[DFT-r2SCAN] Be2CdZnTe3Se (Cm), (010) surface, 8.2 Å film: VBM depth below vacuum = 5.76 eV
[rSCAN] hafnium titanate (I-4m2), (100) surface, t_film = 7.8 Å (remark: doubtful: it includes the strain energy of another functional's geometry): E_surf = 0.89 J m-2
[DFT-PBEsol] germanium, (111) surface, H-terminated 6.6 Å slab: VBM depth below vacuum = 4.61 eV
[revPBE] magnesium zinc sulfide MgZn3S4 (P3m1), Va_Zn[0] (site 1 of 3), supercell of 32 atoms (remark: doubtful: the moment doesn't fit the electron count, so bands are partly filled on this k-mesh): net spin magnetisation per cell = 1.58 μB, maximum site-projected spin moment = 0.330 μB
[DFT (LDA)] ZrHf2S2Se4 (Cm), Br_S, 1 in every 6 substituted (remark: doubtful: it includes the strain energy of another functional's geometry): substitution energy = -0.20 eV
[DFT-PBEsol] epsilon-tantalum(III) nitride (P-62m): volume per atom = 11.2 Å³ per atom; vs expt.: volume 11.34 Å³/atom (diffraction)
[DFT-PBEsol] sulvanite-type copper tantalum sulfide, Ni_Cu, 1 in every 12 substituted: substitution energy = 0.47 eV
[PBE+D3(BJ)] Sn3SSe5 (Cm), sheet, 2 layers (remark: doubtful): electron affinity χ = 5.20 eV
[DFT-PBE] AgLi3Cl3Br (I4mm), (100) surface, t_film = 5.2 Å: E_surf = 0.10 J m-2
[DFT-PBE] cubic gallium mononitride, (110) surface, t_film = 4.8 Å (remark: doubtful: it includes the strain energy of another functional's geometry): E_surf = 1.88 J m-2
[DFT-HSE06] Ge2Sb2Se2S3 (Cm) (remark: doubtful: it includes the strain energy of another functional's geometry): energy of mixing ΔE_mix (reference states: Ge2Sb2Se5 and Ge2Sb2S5, both in space group Cm) = 7.209 meV per atom
[WC] Sn3SiC4 (P-43m), H_i[0], supercell size: 32 atoms, reference: pure elements (remark: doubtful: it includes the strain energy of another functional's geometry): E_form = 2.11 eV